Simulation summary

crystal  space group  case  measured  theory  remark  result
ilmenite AgBiO₃  -  -  volume 14.81 Å³/atom (diffraction)  r²SCANh  -  volume per atom 14.7 Å3/atom
Pt₂AuPb₄  R3̄m  -  -  r2SCAN  -  modulus of rigidity 22 GPa; modulus of elasticity 61 GPa
SrLaCuSi₃  Fmmm  -  -  r²SCAN, from the optical spectrum  -  plasma frequency of the Drude term 2.93 eV
HfFeAl(001) slab  Cmcm  -  -  r2SCAN  -  surface energy 2.08 J m-2
Y₇Cu₂Te₂(011) slab  Imm2  -  -  r²SCAN+rVV10  -  surface energy 0.95 J m-2
La₃Cu₂Sn₃  Cmcm  -  -  r2SCAN  -  average interband ε2 from 800 to 2500 nm 25.3; average 700–1350 nm optical absorption per particle volume for a small spherical nanoparticle in water 5.0 μm² per μm³; average 400–700 nm optical absorption per particle volume for a small spherical nanoparticle in water 14.2 μm² per μm³
pyrochlore Y2Ge2O7  Fd-3m  (331) surface  -  r2SCAN  may be polar  surface energy 1.62 J m-2
Sr₄CaO₅  R3̄m  -  -  r2SCAN  -  enthalpy of formation -3.01 eV atom⁻¹
Nd4As3Te  Cmmm  -  -  r2SCAN  -  ħω_p (r²SCAN) 3.59 eV; r2SCAN square-wire resistivity ρ (w = 8 nm, T = 300 K) 46.1 micro-ohm cm; electron-phonon resistivity at 77 K in the Ziman approximation 4.05 micro-ohm cm; Drude momentum relaxation time at room temperature calculated with r²SCAN 15.9 fs; phonon-limited temperature coefficient of resistivity α (r2SCAN, 300 K) 0.355 % per K; maximum-to-minimum directional resistivity ratio from the r²SCAN functional 1.12
LaInO  P4/nmm  -  -  r2SCAN  -  volume per atom 24.8 Å3/atom
Bi₂Ge₂O₇  C2/m  -  -  a calculation of effective masses (r²SCAN on HSE06's structure, without spin-orbit coupling)  -  energy separation between the highest and second-highest valence bands at the VBM k-point 1.37 eV
defect chalcopyrite HgIn₂Te₄  -  -  band gap 0.86 eV  HSE06  -  calculated band gap 1.30 eV
GeSiS4  I-4  pair: Ge Si  -  PET-MAD, in a cluster expansion on structures that the potential relaxed and DFT didn't  -  disordering temperature T_dis (MLIP-CE) 100 K; complete disordering temperature (MLIP-based cluster expansion) 100 K; anti-site defect concentration at T = 1000 K (MLIP-trained CE) 50 %; ordering energy from an MLIP-based cluster expansion 2 meV atom⁻¹
NbMoO4  Cmmm  -  -  r2SCAN  -  calculated density 5.95 g/cc; energy relative to the most stable decomposition products 57 meV atom⁻¹; cohesive energy (E_coh) 6.32 eV atom⁻¹; Fermi-level density of states 0.26 per eV per atom
K₃B₅O₈(OH)₂  Fdd2  -  -  r²SCANh, of the electrons alone, at long wavelengths  -  Δn 0.052; index of refraction 1.485
Cu₂MnAl Heusler alloy  -  -  -  r2SCAN  -  ratio of the two largest principal plasma energies (smaller/larger) 1; solar absorption efficiency of a flat surface 35 %; T_vis (daylight, 10 nm thick film) 57 %; −ε1/ε2 at 633 nm 1.33; reflectance at 633 nm 70 %; variation of reflectance R with polarisation at 633 nm 0 points
Fe₁₁O₁₂  P1̄  -  -  r²SCAN+U  -  site magnetic moment (max.) 3.88 μ_B; magnetic polarization J 0.00 T; E(lowest non-FM order) − E(FM) -52 meV per magnetic atom
Pr₃RuCl₃  Pnma  -  -  r2SCAN  -  width of the hyperbolic energy window 0.00 eV; CIELAB chroma 4; lightness in CIE L*a*b* colour space 66; a* (+ red, − green) 3; b* color value (+ yellow, − blue) 1.2; lowest plasma energy Ep over electric-field directions 0.69 eV
MgCN2  R-3m  -  -  G0W0@r²SCAN, with spin-orbit coupling where it matters, at 300 K  -  G0W0 electron density-of-states effective mass 1.52 m_e
Y₅Se₅S₂  C2/m  -  -  r²SCAN+rVV10  -  ratio of the two largest principal plasma energies (smaller/larger) 0.52; solar absorption efficiency of a flat surface 77 %; T_vis (daylight, 10 nm thick film) 86 %; −ε1/ε2 at 633 nm 0.00; reflectance at 633 nm 16 %; variation of reflectance R with polarisation at 633 nm 6 points
MgZnSeS  P3m1  -  -  r2SCAN  -  lattice contribution to the thermal conductivity at room temperature, maximized over direction (Boltzmann equation, r2SCAN functional) 18.86 W/m-K
As2Te  P-3m1  -  -  r²SCAN+D4  -  average interband ε2 from 800 to 2500 nm 48.4
α-TaO(PO₄)  -  -  -  r2SCAN  -  total (electronic + ionic) dielectric constant 11.5
KLaTe₂  R3̄m  -  volume 38.36 Å³/atom (diffraction)  HSEsol  -  volume per atom 37.9 Å3/atom
Li3MgNi4O8  R-3m  -  -  r2SCAN  -  enthalpy of formation -1.66 eV atom⁻¹
Mg2CdZn2S5  I-4m2  -  -  r2SCAN  -  lattice contribution to the thermal conductivity at room temperature, maximized over direction (Boltzmann equation, r2SCAN functional) 10.82 W/m-K
Sr₃MgIn  Cmcm  -  -  LDA  -  bulk modulus B 23 GPa
BaPd₂Sn  Pnma  -  -  r²SCAN, from the optical spectrum  -  plasma frequency of the Drude term 3.20 eV
Bi6SeO12  R-3  -  -  the Bethe-Salpeter equation (on r²SCAN's bands)  -  BSE binding energy of the lowest singlet exciton 0.293 eV; energy difference ΔE between the first non-dark singlet state and the lowest singlet state 0.000 meV
D019 Mg₃Sn  -  -  -  r2SCAN  -  ratio of the two largest principal plasma energies (smaller/larger) 0.85; solar absorption efficiency of a flat surface 24 %; T_vis (daylight, 200 nm thick film) 0.00 %; −ε1/ε2 at 555 nm 0.90; reflectance at 555 nm 76 %; variation of reflectance R with polarisation at 555 nm 3 points
YAlC  Cmcm  -  -  optB86b-vdW  -  volume per atom 17.7 Å3/atom
Ca₆Sn₂NF  Fm3̄m  temperature: 600, bands: hse06, doping: 19  -  Boltzmann transport at a constant relaxation time (r²SCAN's bands fitted to HSE06's, without spin-orbit coupling)  -  Seebeck coefficient at 600 K and an electron concentration of 10¹⁹ cm⁻³ in the constant relaxation time approximation -254 uV/K; transport effective mass at an electron density of 10¹⁹ cm⁻³ and 600 K 0.19 m_e; Fermi surface complexity factor at an electron concentration of 10¹⁹ cm⁻³ and 600 K 2.5; power factor S²σ at optimal electron doping at 600 K for a relaxation time of 10 fs 12.5 μW/(cm K²); peak thermoelectric power factor (PF) for electrons along the most favorable axis at 600 K with a constant relaxation time of 10 fs 12.5 μW/(cm K²); n-type power factor anisotropy at 600 K (best-axis peak over worst-axis value at the same doping) 1.0